Computed values

Formula; Symmetry; Case; Method; Remark; ω_max(Γ) [1/cm]; measured
FeSc4SeS2; P2/m, No. 10; -; DFT (PBEsol); without LO-TO splitting; 321; -
gray As; R-3m; -2.4% biaxial strain in the (0001) plane; PBEsol+D3(BJ); "doubtful: it relaxed to a cell whose proportions differ from the given one's by over 8%; without LO-TO splitting"; 227; unstrained As (A7, R-3m): highest zone-centre phonon 257 cm⁻¹ (A1g mode, approximate, Raman spectroscopy)
CO2; P42/mnm, No. 136; under 2 GPa; PET-MAD-S 1.6+D3(BJ) (machine-learned potential); without LO-TO splitting; 2294; CO2 (alpha-CO2 (cubic), Pa-3): highest zone-centre phonon 2344 cm⁻¹ (film, 65 K, infrared transmission spectroscopy)
C2H2N6O4; P21/c, No. 14; under 2 GPa; HSE06+D3(BJ); without LO-TO splitting; 3231; -
BiNaCl6; R-3m, No. 166; -; PET-OMat-S (machine-learned potential); without LO-TO splitting; 274; -
Al6NPAs4; Pm, No. 6; -; MACE-MPA-0 (machine-learned potential); without LO-TO splitting; 591; -
Cu2NiAl2; I4/mmm, No. 139; -; MACE-MPA-0 (machine-learned potential); without LO-TO splitting; 335; -
Mo5Al2C3; R-3m; -; PET-OMat-S (machine-learned potential); without LO-TO splitting; 613; -
MnRhSr2N; P4/mmm, No. 123; -; DFT (PBEsol); without LO-TO splitting; 755; -
Cs3Cu2I; P4/mmm; -; MACE-MPA-0+D3(BJ) (machine-learned potential); without LO-TO splitting; 110; -
InCoFeTi; F-43m, No. 216; -; DFT (PBEsol); without LO-TO splitting; 250; -
Mg2PdAl; P63/mmc; -; DFT (PBEsol); without LO-TO splitting; 325; -
C16H12N8O2; P-1, No. 2; -; rVV10; without LO-TO splitting; 3129; -
Au2LuYBa2Te6; C2/m, No. 12; -; PET-OMat-S (machine-learned potential); without LO-TO splitting; 152; -
RbKSc2S4; P-6m2; -; PET-MAD-S 1.6+D3(BJ) (machine-learned potential); without LO-TO splitting; 380; -
FeZn6; Fm-3m; -; DFT (PBEsol); without LO-TO splitting; 275; -
C22H19NOSe; P1, No. 1; under 1 GPa; r2SCAN+D3(BJ); without LO-TO splitting; 3215; -
Y4Te3S4; C2/m, No. 12; -; PET-OMat-S (machine-learned potential); without LO-TO splitting; 307; -
RuCa3O6; C2/m, No. 12; -; MACE-MPA-0 (machine-learned potential); without LO-TO splitting; 691; -
Rh3Ti2Y2; R-3m, No. 166; -; MACE-MPA-0 (machine-learned potential); without LO-TO splitting; 233; -
Rh2MnTeO8; P2/m, No. 10; -; MACE-MPA-0 (machine-learned potential); "doubtful; without LO-TO splitting"; 568; -
NiCoFe; Pnma, No. 62; -; DFT (PBEsol); without LO-TO splitting; 295; -
Pd4MnSc5; P4/mmm, No. 123; -; SevenNet-l3i5 (machine-learned potential); without LO-TO splitting; 270; -
RuNi3Nb8; C2/m, No. 12; -; MACE-MPA-0 (machine-learned potential); without LO-TO splitting; 212; -
ZrWSiGe3; C2, No. 5; -; PET-OMat-S (machine-learned potential); without LO-TO splitting; 302; -
Nb4Ru5Cu; C2/m; -; DFT (PBEsol); without LO-TO splitting; 254; -
Sr2CdO2I2; C2/m; -; rVV10; without LO-TO splitting; 504; -
SrBaSbCl; R3m, No. 160; -; rev-vdW-DF2; without LO-TO splitting; 132; -
ZrSc2As3; I4/mmm, No. 139; -; PET-OMat-S (machine-learned potential); without LO-TO splitting; 245; -
Co5Hg; Cmmm; -; r2SCAN meta-GGA; without LO-TO splitting; 247; -
PtIr8; I4/mmm, No. 139; -; HSE06 hybrid DFT; without LO-TO splitting; 202; -
Ni5CuIn9; P31m; -; DFT (PBEsol); without LO-TO splitting; 220; -